pyrargyrite Ag3SbS3: calculated and measured properties

### Band gap
| source | value | notes |
|---|---|---|
| HSE06 hybrid DFT | 1.46 eV | calculated |
| HSE06@PBE | 1.22 eV | calculated |
| DFT (PBE) | 0.47 eV | calculated |
| r²SCAN+D4 | 0.69 eV | calculated |
| HSE06+D3 | 1.42 eV | calculated |
| DFT (PBEsol) | 0.41 eV | calculated |
| DD-r²SCANH with spin-orbit coupling | 1.57 eV | calculated |
| PBE+D3(BJ) | 0.46 eV | calculated |
| mBJ | 1.23 eV | calculated |
| DD-RSH-CAM with spin-orbit coupling | 1.67 eV | calculated |
| DFT-LDA | 0.21 eV | calculated |
| r2SCAN meta-GGA | 0.68 eV | calculated |
| PW91 | 0.50 eV | calculated |
| r²SCAN+rVV10 | 0.93 eV | calculated |
| expt. | 1.8 eV | pyrargyrite |
| expt. | 1.91 eV | single crystal, 300 K, optical absorption edge |
| expt. | 1.77 eV | single crystal, thermal gap from intrinsic conductivity, conductivity vs temperature |

### C33
| source | value | notes |
|---|---|---|
| r²SCAN+rVV10 | 37.8 GPa | calculated |
| expt. | 35.6 GPa | pyrargyrite, single crystal |

### C13
| source | value | notes |
|---|---|---|
| r²SCAN+rVV10 | 32.2 GPa | calculated |
| expt. | 28 GPa | pyrargyrite, single crystal |

### Lattice constant c
| source | value | notes |
|---|---|---|
| DFT-LDA | 9.089 Å | calculated |
| DFT (PBEsol) | 9.116 Å | calculated |
| expt. | 8.719 Å | - |
| expt. | 8.718 Å | pyrargyrite, 299 K, X-ray diffraction |
| expt. | 8.73 Å | pyrargyrite |
| expt. | 8.698 Å | 298 K |

### C44
| source | value | notes |
|---|---|---|
| r²SCAN+rVV10 | 9.2 GPa | calculated |
| expt. | 11.6 GPa | pyrargyrite, single crystal |

### Formation energy
| source | value | notes |
|---|---|---|
| r²SCAN+rVV10 | -0.196 eV/atom | calculated |
| DFT (PBEsol) | -0.131 eV/atom | calculated |
| PET-OMat-S+D3(BJ) (machine-learned potential) | -0.189 eV/atom | calculated |
| HSE06+D3 | -0.177 eV/atom | calculated |
| PET-OMAD-S (machine-learned potential) | -0.127 eV/atom | calculated |
| expt. | -141 kJ/mol, or -0.2088 eV/atom | formation enthalpy, powder, 298 K, EMF with solid electrolyte |
| expt. | -141 kJ/mol, or -0.209 eV per atom | formation enthalpy, at 298 K, by electromotive force measurements |